DFT results

Formula, Space group, System, Functional, Remark, Result, measured
trigonal LaZrTaO6, P312, -, r²SCAN, doubtful: it includes the strain energy of another functional's geometry, enthalpy of formation -3.59 eV/atom, -
cubic copper tantalum selenide, P-43m, -, PET-OMat-S (machine-learned potential), without LO-TO splitting, highest-frequency Γ mode without LO–TO splitting 268 cm^-1, -
tetragonal TiWRu2, P4/mmm, at the lattice parameters of TiNbRu2, GGA-PBE, -, calculated energy gap 0.00 eV, -
hexagonal SbNbP2Cl2, P-6m2, -, r²SCAN, -, DOS within ~0.2 eV of EF 0.448 states/eV per atom, -
half-Heusler YbNiSb, -, -, GGA-PBEsol, -, volumetric mass density 9.560 g/cm³; average nearest-neighbor distance 2.712 angstrom; lattice parameter a 6.262 angstrom; average of the 4 shortest interatomic distances from the Yb site 2.712 angstrom, a = 6.238 Å (diffraction)
SnGeSi2O8, C2, -1.2% biaxial strain in the (100) plane, SCAN, -, calculated min. direct gap 3.818 eV, -
cubic ordered Al0.75In0.25As, P-43m, -, HSE, -, calculated min. direct gap 2.115 eV, -
Sc2InGaO6, P-3m1, -1.6% biaxial strain in the (0001) plane, rev-vdW-DF2, -, harmonic mean of the directional hole effective masses 0.779 m_0, -
Ir2Ni, P-3m1, -, PET-OMat-S (machine-learned potential), -, average volume per atom 13.5 Å^3/atom, -
CoCu2Sn, P4mm, -, GGA-PBE, -, magnetization M 0.25 μB/atom, -
cubic AgCd, Pm-3m, -, rSCAN, -, average volume per atom 18.7 Å^3/atom, volume 18.46 Å³/atom (diffraction)
tetragonal BaCdAsF, P4/nmm, -, r²SCAN, -, calculated energy gap 1.30 eV, -
SnSi3, P3m1, "+3.6% uniaxial strain along [1-100], other dimensions held", DFT-LDA, without LO-TO splitting, highest-frequency Γ mode without LO–TO splitting 457 cm^-1, -
NaCl-type gallium arsenide, -, -, GGA-PBEsol, -, DOS within ~0.2 eV of EF 0.547 states/eV per atom; average Fermi velocity 9.818 10⁵ m/s; G_VRH 23.95 GPa; modulus of elasticity (Hill average) 65.36 GPa; total energy per atom referenced to the wurtzite (B4) structure 239.2 meV/atom, "GaAs (phase not stated): shear modulus 46.6 GPa (isotropic average); GaAs (zincblende, F-43m): Young's modulus 120 GPa"
hexagonal SbVBi2I2, P-6m2, at the lattice parameters of SbTaBi2I2, PBE+D3(BJ), -, calculated energy gap 0.00 eV, -
TiNbCN, P4/mmm, -, LAK, -, DOS within ~0.2 eV of EF 0.391 states/eV per atom; average Fermi velocity 7.152 10⁵ m/s, -